MACE-MPA-0 (machine-learned potential) run on MnNi5P (space group P4/mmm) finished: G_VRH = 82.55 GPa, Young's modulus (Voigt–Reuss–Hill average) = 215.5 GPa, elastic modulus C11 = 262.6 GPa, elastic modulus C12 = 139.3 GPa, elastic modulus C13 = 144.4 GPa, elastic modulus C33 = 281.2 GPa
PBEsol run on FeCo3Ni (space group Pmm2) (remark: not the ground state) finished: electronic density of states near the Fermi level (within about 0.4 eV) = 1.467 states/eV per atom, spin polarization P close to the Fermi level = 2.91 %, largest single-site spin moment (m_max) = 2.049 Bohr magnetons
PBEsol run on Mg3NbO4 (space group Cmmm) finished: E_form = -2.36 eV atom⁻¹
HSE06 run on Zr4PtCu (space group I422) finished: electronic density of states near the Fermi level (within about 0.2 eV) = 0.665 states/eV per atom
PBE0 run on ordered AlP0.5As0.5 (space group R-3m) finished: theoretical minimum direct energy gap = 1.896 eV
GW (G0W0 from HSE06) run on cobalt(III) chloride (space group P-31m) (remark: doubtful: differences from other cells or methods may come from unequal k-meshes, smearings or other settings) finished: strong-absorption onset (α = 10 μm⁻¹) = 4.737 eV
PBEsol run on CoPd (space group Pmma), biaxial ε∥ = -1.5%, (001) plane finished: avg. in-plane stress (+ = tension) = -5.769 GPa
HSE06 run on K2Li2HfS4 (space group C2/m) finished: theoretical minimum direct energy gap = 2.455 eV
r2SCAN run on CoCu2Al3 (space group P-3m1), on the lattice of PtCu2Al3 finished: electronic density of states near the Fermi level (within about 0.2 eV) = 0.311 states/eV per atom
evGW0@PBEsol run on zirconium disulfide (space group Fd-3m) finished: theoretical minimum direct energy gap = 1.495 eV
PET-OMat-S (machine-learned potential) run on Nb6Cu7 (space group R-3m) finished: softest optical mode frequency at q = 0 (negative if unstable) = 89.89 1/cm
GFN1-xTB (tight binding) run on TiSSe (space group I212121), +1% uniaxial strain along [010] (remark: doubtful: it relaxed to a cell whose proportions differ from the given one's by over 8%) finished: reciprocal of the direction-averaged inverse hole effective mass = 3.224 m0, energy difference ΔE with respect to the unstrained lattice = 0.091 meV per atom, σ (uniaxial, tension positive) = 0.119 GPa
LDA run on RuSe4 (space group C2/m) finished: electronic density of states near the Fermi level (within about 0.2 eV) = 0.330 states/eV per atom
PBEsol run on potassium trichlorocuprate(I) (space group I4/mmm) finished: E_form = -1.30 eV atom⁻¹
HSE06 run on Ca4SnTe5 (space group I4/mmm), at a pressure of 3 GPa finished: theoretical E_gap = 0.85 eV
MACE-MPA-0 (machine-learned potential) run on In3SiN (space group Cmcm) (remark: without LO-TO splitting) finished: top zone-centre optical mode = 258 1/cm
PBEsol+DMFT run on Hf2Ir2Co2InSn (space group P-4m2), on the lattice of Hf2Ir2Co2ZnIn finished: largest paramagnetic-state d-shell local moment at long times = 0.984 Bohr magnetons, max. instantaneous d moment = 1.573 Bohr magnetons, mass enhancement m*/m = 3.096
r2SCAN run on Ag3PSe4 (space group Pmn21) finished: theoretical minimum direct energy gap = 0.969 eV
PET-OMAD-S+D3(BJ) (machine-learned potential) run on YInS3 (space group Cmc21) finished: bulk modulus = 40 GPa
LDA run on Sc4CPb2 (space group I4/mmm) finished: E_form = -0.72 eV atom⁻¹
r2SCAN run on 21H-SiC (space group P3m1), +2% biaxial strain in the (0001) plane, other dimensions held finished: theoretical E_gap = 1.90 eV; vs experimental value: unstrained SiC (phase not stated): band gap = 3.0 eV (indirect)
r2SCAN+D3(BJ) run on C10H8I2N2Pt (space group C2/c), at 0.5 GPa (remark: doubtful) finished: average electron effective mass = 2.68 m0
HSE06+D3 run on N (space group C2221) finished: theoretical E_gap = 9.55 eV; vs experimental value: N2 (Pa-3): optical gap = 8.5 eV (film, 6 K, VUV absorption)
r2SCAN run on Hg3S2Te (space group Cm) finished: energy per atom referenced to the Imm2 atomic arrangement = 0.000 meV per atom
PET-MAD-S 1.6 (machine-learned potential) run on WCo3Si5 (space group I-4m2), biaxial ε∥ = +1.6%, (001) plane finished: atomic volume = 13.4 Å^3/atom
r2SCAN run on Sn4CGe3 (space group P3m1) finished: elastic modulus C44 = 28.66 GPa, Poisson's ratio (Voigt–Reuss–Hill average) = 0.280, empirical Vickers hardness estimate = 4.707 GPa, aggregate compressional wave velocity VP = 4.207 km s⁻¹, speed of sound (shear waves, polycrystal) = 2.327 km s⁻¹, θD^el = 262.6 K
HSE06 run on CsNaBr2 (space group P4/nmm) finished: theoretical minimum direct energy gap = 5.221 eV, reciprocal of the direction-averaged inverse hole effective mass = 1.262 m0
r2SCAN run on Sc3Ti5N8 (space group R-3m), +1% uniaxial deformation along [1-100] finished: mean lateral strain ε_lat = -0.207 %
SevenNet-0 (machine-learned potential) run on MgSc2SiN4 (space group I-42m), on the lattice of MgGa2SiN4 finished: G_VRH = 27.42 GPa, Young's modulus (Voigt–Reuss–Hill average) = 79.05 GPa, elastic modulus C11 = 281.7 GPa, elastic modulus C12 = 215.8 GPa, elastic modulus C13 = 231.2 GPa, elastic modulus C33 = 222.1 GPa
EAM (force field) run on TaW4Mo4 (space group I4/mmm) finished: atomic volume = 16.0 Å^3/atom
PET-OMat-S (machine-learned potential) run on AgSc2AsSe2 (space group I-4m2) finished: softest optical mode frequency at q = 0 (negative if unstable) = 26.32 1/cm
HSE12s run on IrSn2 (space group Fm-3m) finished: theoretical E_gap = 0.00 eV; vs experimental value: band gap = 0 eV (a metal, no gap)